DFT results

Task: estimate the DFT (PBE) result for MoFe2B4 (space group Immm) (+1.5% biaxial strain in the (100) plane).
Answer: cell parameter a 2.952 Å, b 3.139 Å, lattice parameter c 12.78 Å, D_calc 7.035 g/cc, nearest-neighbor distance averaged over all atoms 1.954 Å and distance from iron to the closest atom in its first coordination shell 2.095 Å
Experiment gives MoFe2B4 (Immm) a = 2.987, b = 3.097, c = 12.75 Å (single crystal, 293 K, single-crystal X-ray diffraction, on the paper's own axes).

Task: estimate the rVV10 result for BaNi2PAs (space group P4mm) (spins alternating (110) planes).
Answer: magnetic moment per atom 0.00 μ_B/atom

Q: What does DFT (PBEsol) give for BaHfS3 (space group I4/mcm)?
A: The ΔH_f is -1.90 eV atom⁻¹.

Q: What does MACE-MPA-0 (machine-learned potential) give for ScAlO3 (scandium orthoaluminate) (space group Imma)?
A: The elastic-constant Debye temperature T_D is 724.2 K.

Q: What does DFT-LDA give for Co2Ni3Si10 (space group R-3m) (+1% uniaxial strain along [0001])?
A: The average volume per atom is 12.5 Å³/atom.

Q: What does MACE-MPA-0 (machine-learned potential) give for TiSi6C7 (space group R3m)?
A: The average volume per atom is 11.0 Å³/atom.

Q: What does DFT (PBE) give for TaRuN2 (space group P-3m1)?
A: The D_calc is 12.35 g/cc, the nearest-neighbor distance averaged over all atoms is 2.174 Å, the cell parameter a is 5.855 Å, the lattice parameter c is 5.618 Å and the mean Ru-site bond distance (CN = 6) is 2.205 Å.

Q: What does LDA (VWN) give for CdHgO2 (space group P4/mmm)?
A: The D(E) averaged from about 0.2 eV below to about 0.2 eV above E_F is 0.171 states/eV per atom and the average electron speed at the Fermi level is 3.678 10⁵ m/s.